Simulation summary

## L10 CoNi [P4/mmm], (110) surface, 5.1 Å film
DFT (LDA) results
surface energy: 3.49 J/m2

## ordered MoSe0.5S1.5, two-dimensional structure
DFT (LDA) results
ionization energy: 6.00 eV

## orthorhombic Ta2O5 [No. 65], (010) surface plane, 13.0-Å-thick slab
DFT-PBEsol results
surface energy: 0.76 J/m2

## orthorhombic ordered Hf0.5Zr0.5O2 [No. 50]
DFT (r2SCAN) results
remark: doubtful: it includes the strain energy of another functional's geometry
formation energy: -3.82 eV/atom

## tetragonal Mg4OF6 [No. 137]
DFT-PBEsol results
remark: doubtful
hole mass (harmonic mean over directions): 6.022 m_e

## orthorhombic TiNbGe2 [No. 65]
PET-OMAD-S (machine-learned potential) results
bulk modulus: 136 GPa

## monoclinic FePtSi2 [No. 4], (001) surface plane, 9.3-Å-thick slab
DFT-PBE results
remark: doubtful
work function: 4.96 eV

## tetragonal Cu3HfSb2 [No. 99]
DFT-PBE results
density of states within about 0.4 eV of the Fermi level: 0.378 states/eV per atom

## rhombohedral CrCl3 [No. 148], two-dimensional structure, N = 2 layers
PBE+D2 results
electron affinity: 4.87 eV

## Al3As2Sb [P3m1], (11-20) surface, 4.1 Å film
HSE06@PBE results
ionization energy: 5.82 eV

## Sc2SeTe2, neutral Se-on-Te antisite (6-fold site) in a sheet, 35-atom cell
DFT-PBE results
theoretical widest gap near the Fermi level: 0.661 eV
theoretical gap between filled and empty levels: 0.661 eV

## CdI2-type MgI2 [No. 164]
r²SCAN+D3(BJ) results
lattice constant a: 4.149 Å
lattice constant c: 6.899 Å
density: 4.490 g/cm³
mean distance to the nearest neighbour: 2.917 Å
mean spacing of the layers: 6.899 Å
experiment: a = 4.14 Å (CdI2 type), density = 4.43 g/cm³ (hexagonal)

## 8H-ZnS, antimony atom occupying a sulfur lattice site (site 4 of 4), 1-in-24 replacement
PET-OMat-S (machine-learned potential) results
substitution energy: 3.07 eV

## tetragonal PtNi3Si8 [No. 123], palladium atom occupying a nickel lattice site (site 1 of 2), 1-in-6 replacement
BLYP results
density of states within about 0.4 eV of the Fermi level: 0.302 states/eV per atom

## tetragonal RuFe2Ni [No. 123], (110) surface plane, 6.3-Å-thick slab
DFT-PBE results
work function: 4.85 eV

## Sr2VO4, (001)-oriented film, ≈13 Å thick, Sr → Ba substitution at the outermost Sr sites
DFT (LDA) results
density of states within about 0.2 eV of the Fermi level: 0.324 states/eV per atom
spin polarisation near the Fermi level: 80.32 %
largest spin moment on one atom: 0.650 μB

## cubic BaSnO3 [No. 221]
DFT-PBEsol results
volume: 14.1 Å³/atom
experiment: volume = 13.87 Å³/atom (diffraction)

## monoclinic PdNiSi2 [No. 4], (100) surface plane, 4.5-Å-thick slab
DFT (LDA) results
density of states within about 0.2 eV of the Fermi level: 0.395 states/eV per atom

## Pt6NiPdSi8 [Cm]
DFT-PBEsol results
formation energy: -0.71 eV/atom

## hexagonal ordered Ge1.5Si1.5N4 [No. 174], aluminum atom occupying a germanium lattice site, 1-in-6 replacement
SevenNet-0 (machine-learned potential) results
substitution energy: -1.53 eV

## In6PAs3Sb2 [P3m1]
rSCAN results
density of states within about 0.4 eV of the Fermi level: 0.429 states/eV per atom

## LaIn3 [Pm-3m], (111) surface, 5.5 Å film
DFT-PBE results
surface energy: 0.69 J/m2

## orthorhombic Ti2CoNiSi8 [No. 65], neutral titanium vacancy defect, periodic cell with 24 atoms
DFT-PBE results
mean outward shift of the defect site's first shell of neighbours: -0.046 Å
largest shift of a host atom: 0.107 Å

## MoSeTe, two-dimensional structure
DFT (LDA) results
theoretical widest gap near the Fermi level: 1.400 eV
theoretical gap between filled and empty levels: 1.400 eV